VSn (P6/mmm), +1% biaxial strain in the (10-10) plane / DFT (r2SCAN) / unit cell dimension c 4.669 Å / crystallographic density D_x 7.038 g/cm3 / average nearest-neighbour interatomic distance 2.747 Å / shortest V–X distance (X in the first shell) 2.714 Å / longest V bond length in the first coordination shell 2.816 Å / strain perpendicular to the (10-10) plane -0.610 %
AmP (R-3m) / DFT (PBEsol) (remark: not the ground state; doubtful) / unit cell dimension c 9.693 Å
B2GeHgO6 (R-3), -0.75% biaxial strain in the (11-20) plane / DFT (r2SCAN) / unit cell dimension c 15.42 Å / crystallographic density D_x 6.491 g/cm3 / average nearest-neighbour interatomic distance 1.525 Å / shortest O–X distance (X in the first shell) 1.374 Å / longest O bond length in the first coordination shell 1.377 Å / strain perpendicular to the (11-20) plane 0.561 %
CdGeSe (P3m1) / r2SCAN+rVV10 (remark: doubtful: two programs disagree under rev-vdW-DF2) / unit cell dimension c 5.310 Å
BaCu2O2 (I4_1/amd) / DFT (r2SCAN) (remark: doubtful) / unit cell dimension c 10.06 Å / shortest Ba–X distance (X in the first shell) 2.626 Å [expt.: a = 5.722, c = 10.064 Å (diffraction)]
BiFS (P3m1) / r2SCAN+D3(BJ) (remark: doubtful) / unit cell dimension c 4.332 Å
BaIn4IrRh2 (R-3m), +3% biaxial strain in the (11-20) plane / DFT (r2SCAN) / unit cell dimension c 31.77 Å / crystallographic density D_x 8.758 g/cm3 / average nearest-neighbour interatomic distance 2.846 Å / shortest Ir–X distance (X in the first shell) 2.775 Å / longest Ir bond length in the first coordination shell 2.854 Å / strain perpendicular to the (11-20) plane -1.813 %
dimorphite (As4S3), -1% biaxial strain in the (001) plane / HSE06+D3 (remark: doubtful: the cell may not be fully relaxed) / unit cell dimension c 10.63 Å / crystallographic density D_x 3.309 g/cm3 / strain perpendicular to the (001) plane 0.531 % [expt.: As4S3 (Pnma): a = 9.12, b = 7.99, c = 10.1 Å (diffraction, on the paper's own axes); unstrained As4S3 (dimorphite (II), Pnma): density 3.6 g/cm³ (synthetic)]
Fe3ZnCd2 (P4/mmm) / DFT (PBEsol) (remark: doubtful) / unit cell dimension c 11.55 Å
Al2NiRu (P4/mmm), +3% biaxial strain in the (100) plane / DFT (r2SCAN) / unit cell dimension c 3.102 Å / crystallographic density D_x 6.823 g/cm3 / average nearest-neighbour interatomic distance 2.529 Å / shortest Ni–X distance (X in the first shell) 2.529 Å / longest Ni bond length in the first coordination shell 2.609 Å / strain perpendicular to the (100) plane -1.900 %
La2HfRh4Ge3 (P-4m2), -1% biaxial strain in the (100) plane / DFT (r2SCAN) / unit cell dimension c 10.75 Å / crystallographic density D_x 9.483 g/cm3 / average nearest-neighbour interatomic distance 2.654 Å / shortest Hf–X distance (X in the first shell) 2.603 Å / longest Hf bond length in the first coordination shell 2.627 Å / strain perpendicular to the (100) plane 1.121 %
Au2Mn (I4/mmm) / DFT (PBEsol) (remark: doubtful) / unit cell dimension c 8.613 Å [expt.: c = 8.75 Å (body-centred tetragonal)]